{"formula": "MnP-type CrAs", "lab value": "CrAs (zincblende, F-43m): saturation moment per atom = 1.5 μB (film, 300 K, epitaxial on GaAs(001), field in plane, SQUID magnetometry)", "xc": "SCAN", "remark": "in its own antiferromagnetic order", "net magnetization [μB/atom]": 0.00}
{"formula": "marcasite FeTe2", "sg": "Pnnm", "xc": "OFR2", "net magnetization [μB/atom]": 0.00}
{"formula": "BaFeSi4O10", "sg": "P4/ncc", "xc": "LAK", "remark": "in its own antiferromagnetic order", "net magnetization [μB/atom]": 0.00}
{"formula": "NiAs-type MnAs", "lab value": "saturation moment per atom = 1.7 μB (hexagonal NiAs-type, single crystal, 0 K, magnetization)", "xc": "BLYP", "net magnetization [μB/atom]": 1.57}
{"formula": "Tb3Fe5O12", "sg": "Ia-3d", "lab value": "saturation moment per atom = 0.91 μB (garnet, 0 K)", "xc": "LAK", "remark": "4f moments left out", "net magnetization [μB/atom]": 0.25}
{"formula": "EuZn2P2", "sg": "P-3m1", "lab value": "saturation moment per atom = 1.36 μB (trigonal CaAl2Si2-type, single crystal, 2 K, SQUID magnetisation isotherm)", "xc": "r2SCAN0", "net magnetization [μB/atom]": 1.40}
{"formula": "MnSn2 intermetallic", "sg": "I4/mcm", "xc": "SCAN", "remark": "in its own antiferromagnetic order", "net magnetization [μB/atom]": 0.00}
{"formula": "cubic GaV4S8", "lab value": "saturation moment per atom = 0.062 μB", "xc": "MS2", "net magnetization [μB/atom]": 0.54}